rock-salt hafnium nitride(0 0 1) surface in Fm-3m, 6.8 Å slab by AM05 => work function 2.09 eV [measured: HfN (Fm-3m): work function = 3.7 eV]
BiSbSe2Te in C2/m by MACE-MPA-0+D3(BJ) (machine-learned potential) => mean atomic volume 29.1 Å^3/atom
ordered Sn0.0625Ge0.3125Si0.625 in P1 by SCAN (remark: doubtful: it includes the strain energy of another functional's geometry) => formation energy referenced to the Cm phases of Sn3Si5 and Ge3Si5 12.98 meV/atom
ordered Ge0.8Si0.2 in P-1, neutral Si_{Ge} center (site 4 of 4), Ge-rich environment, 30 atoms per supercell by BLYP => E_form -0.02 eV
hexagonal yttrium oxide(0001) surface in P-3m1, 11.8 Å slab by DFT (LDA) => surface energy γ 1.12 J/m2 [measured: Y2O3 (cubic, Ia-3): mean surface energy = 1.66 J/m² (surface enthalpy)]
TiNb2N3(0 1 0) surface in Cmcm, 7.6 Å slab by vdW-DF-C09 (remark: doubtful: it includes the strain energy of another functional's geometry) => surface energy γ 2.79 J/m2
ordered Ga0.5Al0.5Sb in Pm, Si_{Ga} center (site 2 of 3), 1 in every 6 substituted by DFT-PBEsol => calculated E_LUMO − E_HOMO 0.000 eV
InGaSe2, neutral Ga vacancy in a sheet, 48-atom cell by DFT (LDA) (remark: doubtful: the moment doesn't fit the electron count, so bands are partly filled on this k-mesh) => net magnetic moment of the simulation cell (spin only) 0.549 Bohr magnetons, maximum atom-resolved spin moment 0.122 Bohr magnetons
Hf2TiSe6 in P-3m1 by r²SCAN+D3(BJ) => average DOS within approximately ±0.4 eV of the Fermi level 0.137 states/eV per atom
TiIrSi(0 1 0) surface in Pnma, 7.7 Å slab by DFT (LDA) (remark: doubtful: it includes the strain energy of another functional's geometry) => surface energy γ 3.09 J/m2
HfTi2N2O in I4mm by DFT-PBE (remark: doubtful: it includes the strain energy of another functional's geometry) => ΔE_f -1.99 eV atom⁻¹
Sr2Sc2CAs2 in P-6m2, Ge_{C} center, 1 in every 4 substituted by DFT-r2SCAN => ΔE_sub -1.66 eV
Hf2ZrCN(11-20) surface in R3m, 4.9 Å slab by DFT-r2SCAN => surface energy γ 2.77 J/m2
Cd2ZnTe3(11-20) surface in P3m1, 4.6 Å slab by rev-vdW-DF2 => E_vac − E_VBM 5.58 eV
thortveitite-type yttrium disilicate by vdW-DF-cx => calculated bandgap 4.82 eV
ordered Mg0.25Zn0.75Sn0.5Si0.5O3 in R3 by RPBE (remark: doubtful: it includes the strain energy of another functional's geometry) => formation energy referenced to the R3 phases of Zn2SnSiO6 and Mg2SnSiO6 -2.623 meV/atom
cubic gallium phosphide(1 1 0) surface, 3.8 Å slab by WC => E_vac − E_VBM 5.63 eV [measured: ionisation energy = 6.01 eV ((110) face)]
lithium aluminide (LiAl) in R-3m, neutral Li_{Al} center, +2% biaxial strain in the (111) plane, 32-atom supercell by DFT-r2SCAN => average DOS within approximately ±0.4 eV of the Fermi level 0.140 states/eV per atom
Rb3NaF4 in Pm-3m by DFT-PBEsol => compression modulus 32 GPa
ordered GeS0.2Te0.8(0 1 0) surface in Cm, 4.1 Å slab by DFT-r2SCAN => E_vac − E_VBM 4.59 eV
Ge3C in P3m1, (11-20) surface, 9.1 Å film by optB88-vdW (remark: doubtful) => average DOS within approximately ±0.2 eV of the Fermi level 0.148 states/eV per atom
ordered W0.5Mo0.5Se2 in C2/m, atomically thin sheet, 2-layer by PBE+D3(BJ) => cleavage energy 0.58 J/m2
HfNbO4(1 0 0) surface in Pmmn, 5.4 Å slab by DFT-PBE => work function 3.32 eV
LaCu2Ge2(1 0 0) surface in I4/mmm, 8.5 Å slab by DFT-r2SCAN => work function 3.98 eV
GaSb, (110) film, about 11 Å thick by PBE0@PBE => calculated bandgap 1.64 eV
TiMoN2 in P-6m2 by DFT-PBEsol => average DOS within approximately ±0.4 eV of the Fermi level 0.507 states/eV per atom
Pd3Zn(0001) surface in P63/mmc, 6.8 Å slab by DFT (LDA) (remark: doubtful: it includes the strain energy of another functional's geometry) => surface energy γ 1.74 J/m2
ε-InSe in P-6m2, sheet, 2 layers by PBE+D3(BJ) => calculated bandgap 1.03 eV [measured: InSe (P-6m2): optical gap = 1.9 eV (film, 2 layers, 300 K, photoluminescence)]
CoNiGeSi(0 1 0) surface in Pmn21, 5.3 Å slab by DFT-PBEsol => average DOS within approximately ±0.2 eV of the Fermi level 1.009 states/eV per atom
InB2PAs2 in P3m1, C_{B} center (next to 4 As), 1 in every 8 substituted by DFT-r2SCAN => unit cell dimension a 3.625 angstrom, c lattice constant 9.139 angstrom, mean dopant–neighbour distance over the 4 closest atoms 2.162 angstrom, change in cell volume per atom -0.092 %
low cristobalite (silica), (0 0 1)-oriented surface, 5.2 Å slab by DFT (LDA) => mean NN distance 1.573 angstrom, z_max − z_min of the slab's atomic positions 3.814 angstrom, shortest nearest-neighbor distance 1.524 angstrom
chalcopyrite BeSiAs2 by DFT-r2SCAN => ΔE_f -0.30 eV atom⁻¹